{"compound": "orthorhombic Ti5Ge4", "space_group": "No. 62", "method": "r2SCAN", "calculated band gap Eg [eV]": 0.00}
{"compound": "B1 GaP", "method": "HSE06", "calculated band gap Eg [eV]": 0.00, "experimental value": "GaP (phase not stated): band gap 2.34 eV (0 K value listed with Varshni parameters)"}
{"compound": "tetragonal KInSe2", "space_group": "No. 140", "method": "HSE06 with spin-orbit coupling", "calculated band gap Eg [eV]": 2.58, "experimental value": "KInSe2 (C2/c): band gap 2.71 eV (film, UV/visible spectroscopy)"}
{"compound": "orthorhombic BaGe2", "method": "GW (G₀W₀@HSE06)", "calculated band gap Eg [eV]": 1.17, "experimental value": "band gap 1.0 eV (orthorhombic)"}
{"compound": "tetragonal Nb3S2", "space_group": "No. 139", "method": "r²SCAN+rVV10", "calculated band gap Eg [eV]": 0.00}
{"compound": "In2AlP3", "space_group": "Imm2", "method": "HSE06", "calculated band gap Eg [eV]": 2.12}
{"compound": "orthorhombic Li2CdGeS4", "space_group": "No. 31", "method": "HSE06", "calculated band gap Eg [eV]": 3.50, "experimental value": "band gap 3.15 eV"}
{"compound": "orthorhombic Ba2SnSe3F2", "space_group": "No. 62", "method": "HSE06", "calculated band gap Eg [eV]": 2.78, "experimental value": "Ba2SnSe3F2 (orthorhombic): band gap 2.49 eV"}
{"compound": "PbTi3O7", "space_group": "P21/m", "method": "HSE06", "calculated band gap Eg [eV]": 3.41}
{"compound": "tetragonal (NO)(BrF4)", "space_group": "No. 108", "method": "HSE06", "calculated band gap Eg [eV]": 3.33}
{"compound": "Ga4Al2O9", "space_group": "P-1", "method": "DD-RSH-CAM with spin-orbit coupling", "calculated band gap Eg [eV]": 6.51}
{"compound": "half-Heusler TiPdSn", "method": "HSE06", "calculated band gap Eg [eV]": 0.73}
{"compound": "tetragonal Rb2TeBr6", "space_group": "No. 87", "method": "HSE06", "calculated band gap Eg [eV]": 2.68, "experimental value": "Rb2TeBr6 (Fm-3m): optical gap 2.07 eV (powder, UV-visible absorption edge)"}
{"compound": "BaPd3P2", "space_group": "C2/m", "method": "r²SCANh", "calculated band gap Eg [eV]": 0.00}
{"compound": "AgGaMo2O8", "space_group": "C2/c", "method": "HSE06", "calculated band gap Eg [eV]": 2.47}
{"compound": "GaAlSb2", "space_group": "P-4m2", "method": "GW (G₀W₀@HSE06)", "calculated band gap Eg [eV]": 1.33}
{"compound": "orthorhombic Ti2CuSi4", "space_group": "No. 63", "method": "r2SCAN", "calculated band gap Eg [eV]": 0.00}
{"compound": "orthorhombic MgIn2Cl4", "space_group": "No. 55", "method": "HSE06", "calculated band gap Eg [eV]": 2.22}
{"compound": "monoclinic Ag2CdSiTe3Se", "space_group": "No. 8", "method": "GW (G₀W₀@r²SCAN)", "calculated band gap Eg [eV]": 1.25}
{"compound": "tetragonal PbMgGa2N4", "space_group": "No. 121", "method": "r²SCANh", "calculated band gap Eg [eV]": 1.54}
{"compound": "cubic Sr3CaO4", "space_group": "No. 221", "method": "r2SCAN", "calculated band gap Eg [eV]": 3.82}
{"compound": "monoclinic ZrMoO5", "space_group": "No. 15", "method": "HSE06", "calculated band gap Eg [eV]": 3.57}
{"compound": "hexagonal Zr5Sn3O", "space_group": "No. 193", "method": "r2SCAN", "calculated band gap Eg [eV]": 0.00}
{"compound": "monoclinic Hg2Cd2ZnSe5", "space_group": "No. 5", "method": "HSE06", "calculated band gap Eg [eV]": 0.93}
{"compound": "orthorhombic CsLi2Sb", "space_group": "No. 59", "method": "HSE06", "calculated band gap Eg [eV]": 1.45}
{"compound": "perovskite TmCoO3", "method": "GW (G₀W₀@r²SCAN)", "remark": "4f levels left out", "calculated band gap Eg [eV]": 1.73}
{"compound": "orthorhombic ThTe5", "space_group": "No. 63", "method": "rev-vdW-DF2", "calculated band gap Eg [eV]": 0.00}
{"compound": "farringtonite Mg3(PO4)2", "method": "HSE06", "calculated band gap Eg [eV]": 7.13}
{"compound": "tetragonal MgInAlTe4", "space_group": "No. 82", "method": "G0W0 with spin-orbit coupling", "calculated band gap Eg [eV]": 2.35}
{"compound": "monoclinic BiAl(BO3)2", "space_group": "No. 5", "method": "HSE06", "calculated band gap Eg [eV]": 5.55}
{"compound": "monoclinic BaSr5O6", "space_group": "No. 12", "method": "HSE06", "calculated band gap Eg [eV]": 4.44}
{"compound": "rhombohedral LiMgH3", "space_group": "No. 161", "method": "HSE06", "calculated band gap Eg [eV]": 5.15}